DFT results

According to optB88-vdW, Al2TeSe in R3m has a volume of 29.3 Å^3/atom.
At the PET-OMAD-S (machine-learned potential) level, tetragonal SrPbTi2O6 in P4/mmm (+1.2% (001) biaxial strain) shows a volume of 12.1 Å^3/atom.
At the GGA-PBE level, tetragonal ordered GaP0.25As0.75 in I-42m shows a volume of 23.0 Å^3/atom.
According to GGA-PBE, Cd3InPAs2 in P-6m2 has a volume of 25.9 Å^3/atom.
At the PET-OMat-S (machine-learned potential) level, cubic WFe2Al in Fm-3m (remark: not the ground state) shows a volume of 12.5 Å^3/atom.
At the PBE+D3(BJ) level, cubic tin monophosphide (uniaxial strain ε = +3% along [001]) shows a volume of 21.9 Å^3/atom.
According to GGA-PBE, cubic K2TaSbO6 in Fm-3m has a volume of 13.0 Å^3/atom.
At the optB88-vdW level, As in Imma (at 2 GPa) shows a volume of 22.6 Å^3/atom. In experiments on As (R-3m) at ambient pressure, the volume is 21.53 Å³/atom (diffraction).